Calculated properties

| crystal | symmetry | system | method | remark | result | experiment |
|---|---|---|---|---|---|---|
| Ba3O15Sr2Ti5 | No. 12 | - | r2SCAN+D3 | - | atomic volume 12.3 A^3/atom | - |
| magnesiochromite (Cr2MgO4) | - | - | optB86b-vdW | in its own antiferromagnetic order | magnetic moment per atom 0.00 μ_B/atom | - |
| S4TaTl3 | No. 217 | on the r2SCAN+rVV10 structure | r2SCANh | - | computed minimum direct energy gap 3.37 eV | optical gap 2.6 eV (optical transmittance edge) |
| Ba3MgO9Sb2 | No. 194 | - | PBE0 | of the electrons alone, at long wavelengths | index of refraction (n) 1.88; optical anisotropy Δn 0.0286 | - |
| Cr3Si-type Mo3Si | - | - | BEEF-vdW | - | G (polycrystalline average) 130 GPa; tensile modulus (isotropic) 333 GPa; isotropic Poisson's ratio 0.275; elastic tensor component C11 466 GPa; elastic tensor component C12 137 GPa; elastic tensor component C13 137 GPa | Young's modulus 304.11 GPa, C11 505 GPa (single crystal, nanoindentation) |
| Al5Er3O12 garnet | - | - | r2SCANh | - | a-axis lattice constant 11.905 Å | a = 11.971 Å (102 K, diffraction) |
| H4Mg10O18Si3 | No. 34 | - | r2SCAN+rVV10 | - | G (polycrystalline average) 102 GPa; tensile modulus (isotropic) 250 GPa; isotropic Poisson's ratio 0.231; elastic tensor component C11 288 GPa; elastic tensor component C12 72.0 GPa; elastic tensor component C13 96.7 GPa | H4Mg10O18Si3 (superhydrous B, Pnnm): shear modulus 96.99 GPa (Hill average of single-crystal elastic constants), Poisson's ratio 0.24 (Hill average of single-crystal elastic constants) |
| Cr2O8Sr3 | No. 166 | - | PBE+D3 | - | magnetic moment per atom 0.15 μ_B/atom | Cr2O8Sr3 (monoclinic, orbitally ordered, C2/c): saturation moment per atom 0.1515 μB (single crystal, in a saturating field, 1.5 K, pulsed high-field magnetisation) |
| CoSb3 | No. 204 | - | OFR2 | without LO-TO splitting | highest Γ-point phonon frequency 273 1/cm | highest zone-centre phonon 275 cm⁻¹ (skutterudite, infrared-active Fu mode, far-infrared reflection) |
| BaCuO5Y2 | No. 62 | - | GGA-PBEsol | - | a-axis lattice constant 12.074 Å; b 5.619 Å; cell parameter along the c axis 7.103 Å | a = 12.181, b = 5.658, c = 7.132 Å (diffraction, on the paper's own axes) |
| chalcopyrite CdGeP2 | No. 122 | on the r2SCAN structure | G0W0@HSE06 | - | computed band gap 1.82 eV | band gap 1.8 eV (chalcopyrite, 298 K) |
| CsNO3 | P31 | - | PBE0 | - | computed minimum direct energy gap 6.36 eV | - |
| La2S3 | No. 62 | - | rev-vdW-DF2 | - | E_form -2.32 eV/atom | formation enthalpy -1287 kJ/mol (orthorhombic) |
| Br2Zn | No. 142 | - | AM05 | - | E_form -0.87 eV/atom | formation enthalpy -328 kJ/mol, or -1.13 eV/atom (298 K) |
| zinc-blende CSi | - | - | HSEsol | - | Debye temperature 1190 K | Debye temperature 1200 K (3C) |
| spinel Ga2O4Zn | No. 227 | - | r2SCAN+D4 | - | ε(0) 10.4 | static permittivity 11.3 (single crystal, capacitance) |
| lacunar spinel GaNb4S8 | - | - | optB88-vdW | - | spin magnetic moment of Nb 0.00 Bohr magnetons | - |
| delafossite CoPdO2 | R-3m | - | HSEsol, Reuss's bound, as under hydrostatic pressure | - | bulk elastic modulus 247 GPa | bulk modulus 224 GPa (3-layer polytype, powder, high-pressure XRD to 10 GPa) |
| half-Heusler TiCoSb | F-43m | - | r2SCAN0 | - | magnetic moment per atom 0.00 μ_B/atom | - |
| Bi3FeMo2O12 | No. 15 | - | BLYP | - | atomic volume 15.0 A^3/atom | - |
| hexagonal La2O3 | No. 164 | - | r2SCAN meta-GGA | - | computed minimum direct energy gap 4.35 eV | La2O3 (C-form, Ia-3): optical gap 5.6 eV (film, onset of strong absorption, UV absorption edge) |
| 1T-TiTe2 | P-3m1 | - | HSEsol | - | a-axis lattice constant 3.735 Å; cell parameter along the c axis 6.496 Å | a = 3.757 Å (CdI2 type) |
| rock-salt MgS | - | - | vdW-DF3-opt2 | - | a-axis lattice constant 5.198 Å | a = 5.202 Å (298 K, powder X-ray diffraction) |
| AlSc2 | No. 194 | - | revPBE+D3 | - | spin magnetic moment of Sc 0.00 Bohr magnetons | - |
| As2Zn3 | No. 137 | - | rVV10 | - | a-axis lattice constant 8.508 Å; cell parameter along the c axis 12.011 Å | a = 8.34, c = 11.78 Å (D5_9 type) |
| tenorite (CuO) | - | - | SCAN | - | spin magnetic moment of Cu 0.62 Bohr magnetons | ordered moment 0.65 μB (for Cu) |
| Na2O7Ti3 | No. 11 | - | GGA-PBE | without LO-TO splitting | highest Γ-point phonon frequency 871 1/cm | - |
| Cd2Sb2Sr | No. 164 | - | r2SCAN meta-GGA | - | cohesive energy E_coh 2.45 eV/atom | - |
| CdCl2-type Cl2Co | No. 166 | - | LAK | - | a-axis lattice constant 3.615 Å; cell parameter along the c axis 17.225 Å | a = 3.56, c = 17.44 Å (C19) |
| delta-AuSn | No. 194 | - | GGA-PBE | - | E_form -0.19 eV/atom | formation enthalpy -30.5 kJ/mol, or -0.158 eV/atom (hexagonal, 298 K) |
| monazite-type CrO4Sr | - | - | RPBE | - | E_form -2.31 eV/atom | formation enthalpy -1435 kJ/mol (monoclinic) |
| zinc-blende BP | - | - | revPBE+D3 | - | E_form -0.49 eV/atom | formation enthalpy -115 kJ/mol (give or take 0.024, from β-rhombohedral boron and white phosphorus, at 298 K, by fluorine combustion calorimetry) |